Task: estimate the HSE06 result for YBO2Se (space group Cmc21, orthorhombic) (+1.2% axial strain in the [010] direction).
Answer: volume 19.6 Å³/atom

Q: What does SevenNet-0 (machine-learned potential) give for TaMoNiAl (space group F-43m, cubic) (+0.75% axial strain in the [001] direction)?
A: The volume is 14.9 Å³/atom.

Task: estimate the rVV10 result for Na2OsCl6 (space group R-3, rhombohedral) (-1.5% (0001) biaxial strain).
Answer: volume 23.0 Å³/atom

In experiments on C10H5F5Fe (P21/m) at ambient pressure, the volume is 10.81 Å³/atom (100 K, diffraction).
Task: estimate the HSE06+D3 result for C10H5F5Fe (space group P21/m, monoclinic) (under 3 GPa pressure).
Answer: volume 9.3 Å³/atom

Task: estimate the r2SCAN+D3(BJ) result for AsSbSeTe2 (space group R3m).
Answer: volume 28.4 Å³/atom

Task: estimate the MACE-MPA-0 (machine-learned potential) result for Mg6Pt8ZnCd (space group Cmmm, orthorhombic).
Answer: volume 15.9 Å³/atom

In experiments on LuTl3 (Pm-3m), the volume is 25.18 Å³/atom (diffraction).
Task: estimate the r2SCAN+rVV10 result for LuTl3 (space group Pm-3m, cubic).
Answer: volume 25.4 Å³/atom

Task: estimate the PBEsol result for Mn2Co21B6 (space group Fm-3m, cubic) (+1.5% (001) biaxial strain).
Answer: volume 9.5 Å³/atom